First-principles data

Sr3Bi2Se6 in R-3m / HISS / calculated lowest direct band-gap energy E_dir: 1.457 eV
cubic GaP in Pa-3, cubic, on the lattice of GaAs / HSEsol / calculated lowest direct band-gap energy E_dir: 0.518 eV [observed: unstrained GaP (phase not stated): smallest direct gap = 2.89 eV (4.2 K)]
NbGaF6 in R-3 / DD-RSH-CAM / calculated lowest direct band-gap energy E_dir: 6.809 eV
tetragonal Ba2FInO3 in P4/nmm, tetragonal / optB86b-vdW / calculated lowest direct band-gap energy E_dir: 2.880 eV
2H-WSe2 in P63/mmc, +3.6% shear strain between [11-20] and [1-100] / HSE06+D3 / calculated lowest direct band-gap energy E_dir: 2.033 eV / total energy per atom referenced to zero strain: 7.070 meV atom⁻¹ / τ: 3.103 GPa [observed: unstrained WSe2 (P63/mmc): smallest direct gap = 1.69 eV (0 K, reflectance of the A exciton)]
trigonal Al2GaP3 in P3m1, trigonal, at 8 GPa / DFT-HSE06 / calculated lowest direct band-gap energy E_dir: 3.438 eV
Sr2OIBr in Ima2, -0.75% biaxial strain in the (100) plane / DFT-HSE06 / calculated lowest direct band-gap energy E_dir: 4.748 eV / total energy per atom referenced to zero strain: 0.421 meV atom⁻¹ / average of the two in-plane principal stresses (tension taken as positive): -0.298 GPa
monoclinic Ge3S4Sn in Pm, monoclinic, +1.2% biaxial strain in the (001) plane / DFT-HSE06 / calculated lowest direct band-gap energy E_dir: 1.960 eV [observed: Ge0.75Sn0.25S (Pnma): smallest direct gap = 1.43 eV (nanostructure, diffuse reflectance)]
monoclinic Bi2Se3 in P21/m, monoclinic / DFT-HSE06 / calculated lowest direct band-gap energy E_dir: 1.257 eV [observed: Bi2Se3 (tetradymite, R-3m): band gap = 0.27 eV (298 K)]
triclinic AsBrCl2 in P1, triclinic, at 8 GPa / r2SCAN+D3(BJ) / calculated lowest direct band-gap energy E_dir: 1.635 eV
zinc-blende BeS / DSH / calculated lowest direct band-gap energy E_dir: 7.486 eV
cubic AlF6La in Fm-3m, cubic / TM / calculated lowest direct band-gap energy E_dir: 6.936 eV